{"compound": "ordered InSb0.4As0.6", "space_group": "C2", "method": "LDA", "ΔE_f [eV/atom]": -0.16}
{"compound": "Re2Pt2SnSb", "space_group": "R3m", "method": "PET-OMat-S (machine-learned potential)", "ΔE_f [eV/atom]": 0.60}
{"compound": "Ir5B4", "space_group": "P63/mmc", "method": "PBEsol", "ΔE_f [eV/atom]": -0.20}
{"compound": "ordered W0.125Mo0.875", "space_group": "P2/m", "method": "PET-OMat-S (machine-learned potential)", "ΔE_f [eV/atom]": 0.00}
{"compound": "NbWSSe3", "space_group": "P3m1", "method": "LDA", "remark": "doubtful: it includes the strain energy of another functional's geometry", "ΔE_f [eV/atom]": -0.82}
{"compound": "CoZnO2", "space_group": "P1", "method": "PBE", "ΔE_f [eV/atom]": -1.01}
{"compound": "Ni8GeSi7", "space_group": "Pm", "method": "SevenNet-l3i5 (machine-learned potential)", "ΔE_f [eV/atom]": -0.49}
{"compound": "MnFe4Pt2Ni3", "space_group": "P4mm", "method": "PET-OMat-S (machine-learned potential)", "ΔE_f [eV/atom]": -0.10}
{"compound": "Sr5Si3", "space_group": "I4/mcm", "method": "PBEsol", "ΔE_f [eV/atom]": -0.43, "expt.": "formation enthalpy = -350 kJ/mol (powder, 298 K, Knudsen effusion mass spectrometry and weight loss)"}
{"compound": "C15 HfNi2", "space_group": "Fd-3m", "method": "optB88-vdW", "ΔE_f [eV/atom]": -0.49}
{"compound": "Sn3SSe2", "space_group": "I4/mmm", "method": "r2SCAN+rVV10", "remark": "doubtful: it includes the strain energy of another functional's geometry", "ΔE_f [eV/atom]": -0.45}
{"compound": "LaPt5", "space_group": "P6/mmm", "method": "r²SCAN", "remark": "doubtful: it includes the strain energy of another functional's geometry", "ΔE_f [eV/atom]": -0.84}